| formula | space group | experimental value | theory | cell volume per atom [Å3/atom] |
|---|---|---|---|---|
| Sm4O4Se3 | Amm2 | volume 19.02 Å³/atom (293 K, diffraction) | r2SCAN | 19.2 |
| LaCoTeO6 | P312 | - | r2SCAN+U | 12.9 |
| Zn3TeSe2 | Cc | - | r2SCAN+rVV10 | 24.2 |
| SrOs2P2 | I4/mmm | - | r2SCAN | 18.7 |
| lead palladium oxide | Imma | volume 15.05 Å³/atom (diffraction) | r2SCAN | 15.2 |
| cadmium indium selenide | I-42m | - | r2SCAN+rVV10 | 28.4 |
| FeP2O6 | C2/c | volume 12.09 Å³/atom (295 K, diffraction) | r2SCAN+U | 12.2 |
| SrIrF6 | R-3 | - | r2SCAN | 16.0 |
| diindium tritelluride | Imm2 | In2Te3 (F-43m): volume 35.18 Å³/atom (diffraction) | r2SCAN+rVV10 | 36.0 |
| strontium bromide | Pnma | volume 37.65 Å³/atom (diffraction) | r2SCAN+rVV10 | 34.1 |
| AgCu2PS4 | I-42m | - | r2SCAN | 18.4 |
| Na2BeGeO4 | P2_1/c | - | r2SCAN | 11.4 |
| CaCuO2 | Cmcm | - | r2SCAN | 12.5 |
| Be2SeS | P-4m2 | - | r2SCAN | 15.8 |
| Gd3Y5O12 | P1 | - | r2SCAN | 15.2 |
| SrCr4Se8 | R-3m | - | r2SCAN+rVV10 | 24.7 |